Simulation summary

HfPt3Se8, sheet by DFT (PBEsol) => calculated band gap 0.61 eV
BaFCl in F-43m, at 8 GPa by PBE0 => calculated band gap 8.88 eV
BPO4 in I222, +1.5% uniaxial strain along [100] by rSCAN => calculated band gap 6.47 eV
MgCdSSe in R3m by rSCAN => calculated band gap 1.22 eV
Zn2Al2O5 in P6_3/mmc, -3% biaxial strain in the (10-10) plane by HSE06@PBE => calculated band gap 4.20 eV
rutile TiO2 in P42/mnm, +3% shear strain between [001] and [100] by HSE03 => calculated band gap 3.09 eV; vs observed: unstrained TiO2 (rutile, P42/mnm): band gap 3.0 eV
WMoS4, 2D sheet, +2% uniaxial strain in its plane, at right angles to a shortest lattice vector by DFT (PBE) => calculated band gap 1.42 eV
SrPbTi2O6 in Pmm2, +2.4% biaxial strain in the (100) plane by DFT (PBE) => calculated band gap 1.98 eV; vs observed: Pb0.5Sr0.5TiO3 (alloy): optical gap 3.55 eV (film)
SrTiO3 in I4/mcm, on the lattice of SrSnO3 by r2SCAN meta-GGA => calculated band gap 2.01 eV; vs observed: SrTiO3 (perovskite, I4/mcm): band gap 3.25 eV (single crystal, 8 K, time-gated photoluminescence)
K4P3Br3 in Cm, at 4.5 GPa by RPBE => calculated band gap 1.16 eV
PbCdTe2 in R-3m, -1.2% uniaxial strain along [0001] by r2SCAN meta-GGA (remark: doubtful: the gap is so narrow that the bands may be crossed or inverted) => calculated band gap 0.03 eV
Al4Te2SeS in P3m1, -1.5% biaxial strain in the (0001) plane by B3PW91 => calculated band gap 1.82 eV
In2Ga3AlAs6 in P3m1, -0.5% biaxial strain in the (0001) plane by PBE0 => calculated band gap 1.52 eV
GaAl2Sb3 in P3m1 by HSE06@PBE => calculated band gap 1.13 eV
Y2InN3 in C2/c by PBE0@PBE => calculated band gap 2.82 eV
Re2SSe3, 2D sheet, on the lattice of W2SSe3 by DFT-LDA => calculated band gap 0.00 eV
zinc-blende AlN by PBE0 => calculated band gap 5.29 eV; vs observed: band gap 5.34 eV (zinc blende, indirect)
anhydrite II (CaSO4), -2.4% biaxial strain in the (001) plane, other dimensions held by HSE06@PBE => calculated band gap 8.35 eV
CuZr in Cmcm by DFT (PBEsol) => calculated band gap 0.00 eV
Cr2O3 in R-3c, +1% biaxial strain in the (11-20) plane, other dimensions held by DFT (PBEsol) => calculated band gap 1.39 eV; vs observed: unstrained Cr2O3 (R-3c): band gap 3.4 eV
Ce2BaSnO6 in R3 by r²SCANh => calculated band gap 2.46 eV
HfGeO4 in I41/a by optB88-vdW => calculated band gap 4.34 eV
Mg2SnGeO6 in R3, +1% biaxial strain in the (11-20) plane by HSE06@PBE => calculated band gap 3.66 eV
In4GaAlAs6 in Cm, at 4 GPa by RPBE => calculated band gap 0.47 eV